First-principles data

| Formula | Space group | System | experiment | Theory | Remark | Average volume per atom [A^3/atom] |
|---|---|---|---|---|---|---|
| Fe2Ga2O5 | P-3m1 | spins ferromagnetic | - | rVV10 | - | 11.4 |
| HgZn3SSe3 | Cm | -1.2% biaxial strain in the (001) plane | - | GGA-PBEsol | - | 22.8 |
| Ru3Si | #225 | - | - | r²SCAN+rVV10 | - | 13.5 |
| WSe2 | P-6m2 | -3% biaxial strain in the (0001) plane | unstrained WSe2 (P63/mmc): volume = 20.26 Å³/atom (diffraction) | HSE06+D3 | - | 19.8 |
| C3H8ClNO4 | #14 | pressure: 4 GPa | C3H8ClNO4 (P21/c) at ambient pressure: volume = 9.71 Å³/atom (293 K, diffraction) | SevenNet-l3i5+D3(BJ) (machine-learned potential) | - | 7.7 |
| Pd10AlGaAs2 | I4/mmm | - | - | SevenNet-l3i5 (machine-learned potential) | - | 15.9 |
| MnFe2Al | I4/mmm | - | - | SevenNet-0 (machine-learned potential) | - | 11.5 |
| Fe4Ni2GaGe | #115 | - | - | MACE-MPA-0 (machine-learned potential) | - | 12.1 |
| Ge4Si5C3 | #156 | (0001) plane strained biaxially by -0.8% | - | MACE-MPA-0 (machine-learned potential) | - | 15.7 |
| Hf2Te | #63 | - | - | PET-OMat-S (machine-learned potential) | - | 22.0 |
| Y4RuNi3 | #139 | (001) plane strained biaxially by -0.75% | - | r²SCAN | - | 19.1 |
| MnCoIn | I4mm | - | - | MACE-MPA-0 (machine-learned potential) | - | 15.0 |
| CoIn3 | #136 | (100) plane strained biaxially by -1.6% | unstrained CoIn3 (P42/mnm): volume = 20.68 Å³/atom (diffraction) | PET-MAD-S 1.6 (machine-learned potential) | - | 20.1 |
| wurtzite CdS | - | starting from the wurtzite structure | volume = 25.12 Å³/atom (diffraction) | Stillinger-Weber (force field) | - | 24.8 |
| Co3Cu5 | #25 | - | - | HSE | - | 12.1 |
| Sr2CoB2O6 | C2/m | - | - | GGA-PBEsol | - | 11.2 |
| AgNCO | #63 | - | - | rVV10 | - | 15.3 |
| C2Cl4N3P | #63 | pressure: 6 GPa | - | r²SCAN+D3(BJ) | - | 15.6 |
| HfCo4Ge6 | #121 | - | - | PET-OMat-S (machine-learned potential) | - | 15.0 |
| ZrCo6Pt4Si2 | P-6m2 | - | - | PET-OMat-S (machine-learned potential) | - | 13.5 |
| MnNi5Ga6 | #71 | - | - | PET-OMat-S (machine-learned potential) | not the ground state | 12.4 |
| CsRbAg6Te4 | #12 | - | - | HSE | - | 39.8 |
| V6NiPd | #200 | - | - | r²SCAN | - | 13.1 |
| YZrTiNi9 | #160 | (0001) plane strained biaxially by -2% | - | r²SCAN | - | 12.7 |